First-principles data

At the PET-OMAD-S (machine-learned potential) level, tungsten(VI) sulfide (WS3) in P6/mmm shows a bulk elastic modulus of 76 GPa.

At the PET-OMat-S+D3(BJ) (machine-learned potential) level, ordered In0.5Ga0.5N in P3m1 shows a bulk elastic modulus of 143 GPa.

According to PET-OMat-S (machine-learned potential), BiPCr2O6 in R3 (remark: not the ground state) has a bulk elastic modulus of 96 GPa.

According to PET-OMat-S (machine-learned potential), CaMgTa2N4 in I-4m2 has a bulk elastic modulus of 216 GPa.

According to DFT (PBE), WTa in Cmmm has a bulk elastic modulus of 246 GPa.

According to DFT (PBEsol), RuCo2NiSi8 in Pmmm has a bulk elastic modulus of 187 GPa.

According to PET-MAD-S 1.6 (machine-learned potential), ordered In0.8Al0.2N in R3m has a bulk elastic modulus of 148 GPa.

According to DFT (PBE), β-gallium mononitride has a bulk elastic modulus of 171 GPa. In experiments on GaN (P63mc), the bulk modulus is 210 GPa (isotropic average of measured elastic constants).

According to DFT (PBE), BAlSb2 in R3m has a bulk elastic modulus of 62 GPa.

According to SevenNet-0 (machine-learned potential), Fe2Co3Pt7Mn2 in P4mm has a bulk elastic modulus of 85 GPa.

According to r2SCAN+D3(BJ), rock-salt HgTe in Fm-3m has a bulk elastic modulus of 57 GPa. Experiment gives HgTe (zincblende, F-43m) a bulk modulus of 43 GPa.

At the MACE-MPA-0 (machine-learned potential) level, Cu2PtNiAl4 in P4/mmm shows a bulk elastic modulus of 152 GPa.